Simulation summary

r2SCAN gives NaRh2B2 (space group Fddd) (no spin) a formation energy of -0.33 eV per atom. HSE06 predicts that LiTaB2O6 (space group R-3, #148) has a magnetic moment of 0.00 μB per atom. PBE+U linear response, Monte Carlo predicts that Sr2FeTiO6 (space group P4/mmm) (transition: Curie) has a Curie temperature by linear response of 353 K. r2SCAN predicts that Cu3KS2 (space group P-3m1, #164) has a volume of 23.3 Å³ per atom. As measured, Cu3KS2 (C2/m) has a volume of 18.23 Å³/atom (diffraction). PBE predicts that chromium(VI) oxide (CrO3) (space group Ama2, #40) has a density of 2.23 g/cm³, an energy above competing phases of -67 meV/atom and a cohesive energy of 5.03 eV/atom. Experimentally, CrO3 (orthorhombic, Ama2) has a density of 2.82 g/cm³ (X-ray). Experimentally, CrO3 (rhombic, Ama2) has a cohesive energy of 4.4911 eV per atom (0 K). r2SCAN predicts that VTiC2 (space group I41/amd, #141) has a volume of 9.5 Å³ per atom. r²SCAN+U gives GaFeTeO6 (space group Cmmm, #65) a formation energy of -1.63 eV per atom. r2SCAN gives ScNaP2Se6 (space group P-31c, #163) a density of 3.77 g/cm³, an energy above competing phases of -59 meV/atom and a cohesive energy of 3.55 eV/atom. PBEsol+DMFT at 600 K predicts that Mn2BaO3 (space group Immm, #71) has a magnetic ions' share of the states at the poorer edge of the gap by DMFT, taken as 0 if there is no gap or a wide band sets it of 0.0 %. r2SCAN predicts that Nb4Hf3Ba8O24 (space group P-3m1, #164) has an electronic permittivity by r2SCAN of 4.50. r²SCAN+D4 predicts that Au2BiBr5 (space group I4/m, #87) has a computed band gap of 0.24 eV. PBE predicts that VIr3 (space group P63/mmc) has a volume of 14.1 Å³ per atom. Experiment gives VIr3 (Pm-3m) a volume of 13.85 Å³/atom (diffraction).